DFT results

## trigonal mercury lead fluoride (HgPbF₆) (space group No. 147)
WC results
calculated bandgap energy: 0.00 eV

## triclinic C₂ClNO (space group No. 2)
GW (G₀W₀@r2SCAN) results
calculated bandgap energy: 6.77 eV

## monoclinic ordered Hf₀.₂₅Zr₀.₂₅Ti₀.₅SSe (space group No. 12)
HISS results
calculated bandgap energy: 0.82 eV

## chalcopyrite LiGaTe₂ (space group No. 122)
rSCAN results
calculated bandgap energy: 2.05 eV
experiment: band gap = 2.31 eV (chalcopyrite)

## Ca4Zr3O10 (space group I4/mmm)
SCAN0 results
calculated bandgap energy: 5.88 eV

## trigonal ScGe₂BiTe₅ (space group No. 156)
MN12-SX results
calculated bandgap energy: 1.19 eV

## monoclinic C₁₀H₈N₂O₂ (space group No. 14)
DD-r2SCANH results
calculated bandgap energy: 5.41 eV

## tetragonal Ca₂TiO₃F₂ (space group No. 129), in the Sr₂TiO₃F₂ lattice
PBEsol0 results
calculated bandgap energy: 4.49 eV

## Ruddlesden-Popper Sr2SnO4 (space group I4/mmm), at 6 GPa
hybrid DFT (HSE06) results
calculated bandgap energy: 4.96 eV
experiment: Sr2SnO4 (Cmce) at ambient pressure: optical gap = 4.6 eV (roughly, at an unstated temperature, by optical absorption)

## LaErLi2Si2 (space group P-3m1)
HISS results
calculated bandgap energy: 0.00 eV

## trigonal ordered NbVS₂.₅Se₁.₅ (space group No. 156), at p = 3 GPa
TASK results
calculated bandgap energy: 0.00 eV

## hexagonal Sr-Cd-Al compound SrCd₃Al₂ (space group No. 191)
r2SCAN+SOC results
calculated bandgap energy: 0.00 eV

## triclinic C₁₄H₄Br₁₀ (space group No. 2), at p = 2 GPa
DD-RSH-CAM results
calculated bandgap energy: 4.57 eV

## monoclinic Ga₃Al₃Sb₂PAs₃ (space group No. 8), +1.5% uniaxial deformation along [100]
GW (G₀W₀@r2SCAN) results
calculated bandgap energy: 1.57 eV

## monoclinic yttrium sodium tin sulfide (YNaSn₂S₄) (space group No. 10), in the YAgSn₂S₄ lattice
hybrid DFT (HSE06) results
calculated bandgap energy: 1.26 eV

## orthorhombic iron zinc oxide (FeZn₃O₄) (space group No. 38), parallel (FM) spin order
DFT (LDA) results
calculated bandgap energy: 0.00 eV

## tetragonal La-Ag-In compound LaAgIn₅ (space group No. 123), (001)-plane biaxial strain: -2.25%
DFT (PBEsol) results
calculated bandgap energy: 0.00 eV

## CsCl-type PdAl, (001)-plane biaxial strain: -0.8%
GW (G₀W₀@PBEsol) results
calculated bandgap energy: 0.00 eV

## hexagonal Ba-Pt-Cu compound BaPt₃Cu₂ (space group No. 191), -2.4% uniaxial deformation along [0001]
DFT (LDA) results
calculated bandgap energy: 0.00 eV

## monoclinic MnFe₂SiGe (space group No. 6)
hybrid DFT (HSE06) results
calculated bandgap energy: 0.00 eV

## C2H6Zn (space group P21/c), at 8 GPa
GW (G₀W₀@r2SCAN) results
calculated bandgap energy: 5.64 eV

## Cd2WMoN4 (space group P-6m2), on the lattice of Zn2WMoN4
hybrid DFT (HSE06) results
calculated bandgap energy: 0.53 eV

## rhombohedral titanium indium aluminum oxide (TiIn₂AlO₆) (space group No. 146), (0001)-plane biaxial strain: -2%
DFT (LDA) results
calculated bandgap energy: 0.00 eV

## tetragonal uranium platinum germanide (UPt₂Ge₂) (space group No. 129)
hybrid DFT (HSE06) results
calculated bandgap energy: 0.00 eV
experiment: band gap = 0 eV (CaBe2Ge2 type, a metal, no gap)

## cubic cadmium titanium oxide (Cd₆TiO₈) (space group No. 225)
mBJ results
calculated bandgap energy: 2.18 eV

## orthorhombic CSe₂ (space group No. 62)
HSE06+D3 results
calculated bandgap energy: 3.22 eV

## hexagonal Sc-Co-In compound Sc₃CoIn (space group No. 194), -2.4% uniaxial deformation along [11̄00]
hybrid DFT (HSE06) results
calculated bandgap energy: 0.00 eV

## rhombohedral iron nickel manganese oxide (FeNiMn₂O₆) (space group No. 146)
PBEsol+DMFT results
remark: not the ground state
calculated bandgap energy: 1.83 eV

## Ag3GeS4 (space group Pmn21), +2% uniaxial strain along [001]
hybrid DFT (HSE06) results
calculated bandgap energy: 0.00 eV

## PtSn4 (space group Ccce)
HSE12 results
calculated bandgap energy: 0.00 eV
experiment: band gap = 0 eV (orthorhombic PtSn4 type, metallic, no gap)

## monoclinic magnesium cadmium tin sulfide (Mg₄CdSnS₆) (space group No. 10)
hybrid DFT (HSE06) results
calculated bandgap energy: 1.22 eV

## tetragonal Hf-Rh-In compound HfRhIn₅ (space group No. 123)
r2SCAN+rVV10 results
calculated bandgap energy: 0.00 eV